| formula | space group | case | theory | calculated bandgap energy [eV] | observed |
|---|---|---|---|---|---|
| SrV2O5 | Pmmn, no. 59 | - | LDA+U | 1.57 | - |
| MgNb2B6 | P6/mmm | - | HSE06 | 0.00 | - |
| AgInSnTe4 | I-4 | - | r2SCAN+rVV10 | 0.98 | - |
| TaNb | Pmm2 | - | HISS | 0.00 | - |
| ordered GaTe0.5Se0.5 | P-6m2, no. 187 | P-6m2 ordering, 0% unlike pairs | GW (G0W0@r2SCAN) | 1.49 | GaTe0.5Se0.5 (alloy, monoclinic, C2/m): band gap = 1.8 eV (nanostructure, photoluminescence) |
| KSc2NbO6 | R3, no. 146 | - | HSE06 | 5.17 | - |
| Cu2SiS3 | Cc | on the lattice of Cu2SiSe3 | HSE06 | 2.50 | unstrained Cu2SiS3 (phase not stated): band gap = 2.56 eV |
| TlSe-type In0.5Ga0.5Te | I4/mcm, no. 140 | biaxially strained by -3% in the (100) plane | WC | 0.00 | - |
| bismuth tetroxide (BiO2) | C2/c, no. 15 | +3% (100) biaxial strain, out-of-plane dimension fixed | optB88-vdW | 0.92 | unstrained BiO2 (monoclinic, C2/c): optical gap = 2.0 eV (powder, UV-Vis diffuse reflectance) |
| rhombohedral barium titanium oxide | - | - | PBEsol+U | 2.73 | BaTiO3 (P4mm): band gap = 3.25 eV |
| Hf2MnSe4 | C2/m, no. 12 | - | PBEsol | 0.00 | - |
| Ba2HfO4 | I4/mmm, no. 139 | biaxially strained by +1% in the (110) plane | HSE06@PBE | 4.98 | - |
| Ge7S2SeTe4 | R3m, no. 160 | biaxially strained by +1.6% in the (0001) plane | HSE06 | 0.67 | - |
| NOCl | Pnma | - | HSE06+D3 | 2.69 | - |
| TaRhCoZn | F-43m, no. 216 | - | r2SCAN | 0.00 | - |
| dizirconium carbide (Zr2C) | P-3m1, no. 164 | - | HSEsol | 0.00 | - |
| Ag4CuAuV2Te8 | I-4m2, no. 119 | - | PBE0 | 1.85 | - |
| Sn2GeCdSe4 | Pm | - | LDA | 0.00 | - |
| NaSc2BiO6 | R3, no. 146 | - | HSE06 | 3.44 | - |
| Cu2ZnCdGa2S6 | P1 | -2.4% biaxial strain in the (001) plane | evGW0@PBEsol | 1.37 | - |
| ordered Sr3Si0.75Ge0.25O | Pm, no. 6 | -1.5% [001] uniaxial strain | HSE06 | 0.77 | - |
| C2Cl4N3P | Cmcm, no. 63 | - | GW (G0W0@PBEsol) | 6.13 | - |
| Cs3AuGe4 | Pmmn, no. 59 | biaxially strained by +1.2% in the (001) plane | PBEsol+D3 | 0.91 | - |
| C4OS5 | Pc | at 4 GPa | LDA | 1.22 | - |